Crystal; Space group; Case; Method; net magnetization [μB per atom]; lab value
PdPt2Ni; Pmmm; -; revTPSS; 0.44; -
GdGa3O6; Cm; on the lattice of InGa3O6; rSCAN; 0.70; -
RbFeZr2O6; Amm2; using the KFeZr2O6 cell parameters; PBEsol; 0.50; -
Ta7Mn6Si8; P2/m; -; PBE; 0.00; -
FeNi; R-3m; -; LDA; 1.44; Fe0.5Ni0.5 (alloy, Fm-3m): saturation moment per atom = 1.65 μB (magnetisation)
BeTaMoNi3; P-3m1; -; PBE; 0.00; -
Fe5Pt2Ni3; P2/m; pressure: 12 GPa; r2SCAN; 1.70; -
BaNiF4 (barium nickel fluoride); Cmc21; uniaxial strain ∥ [100]: +0.75%; PBEsol; 0.33; -
RbCuMnN2; P-4m2; -; PBE; 0.60; -
Pd2AgRu; Fm-3m; -; LDA; 0.54; -
rutile VO2; P42/mnm; started as P21/c; MS2; 0.33; -
β-manganese dioxide; -; -2.4% biaxial strain parallel to (001); HSE06; 0.00; -
hexagonal gadolinium oxide; -; uniaxial ε_[1-100] = -4.5%, ε⊥ = 0; optB86b-vdW+U; 2.80; -
Mn6GaSn; P-6m2; FM state; LDA; 0.89; -
MnHg2TeO6; P-1; -; PBE+U; 0.00; -
FeNiB2; Amm2; -; LDA; 0.17; -